[r2SCAN] Y₃Ni₄As₄ in Immm: incompressibility = 125 GPa
[r²SCAN+rVV10] La₂SbTe₃ in P4/nmm: shear modulus G = 31 GPa, modulus of elasticity in tension = 78 GPa
[RPA, on RPBE's structures] L12 Pt₃Al(1 1 1): RPA adsorption energy of H = -0.61 eV, CO adsorption energy (RPA) = -1.43 eV, atomic hydrogen adsorption energy minus CO adsorption energy within the random-phase approximation (RPA) = 0.82 eV
[RPBE] Fe₃Co₄Ge₂(011̄3) in P3̄m1, slab: large: ΔE_H (RPBE) = -0.57 eV, ΔE_N (RPBE) = -0.57 eV, RPBE adsorption energy difference E_ads(H) − E_ads(N) = 0.00 eV
[r²SCAN+rVV10] RbScSe₂ in R3̄m: net spin moment = 0.00 μB per atom
[BEEF-vdW] GdYO₂ in P6₃/mmc: atomic volume = 18.8 Å³ per atom
[r²SCAN+rVV10] ZrTe₄(1 1 0) in P4/mcc: vacuum work function = 4.60 eV
[r2SCAN] BaAl₂Si₂ in I4/mmm: atomic volume = 23.0 Å³ per atom [observed: BaAl2Si2 (Pnma): volume = 23.16 Å³/atom (298 K, diffraction)]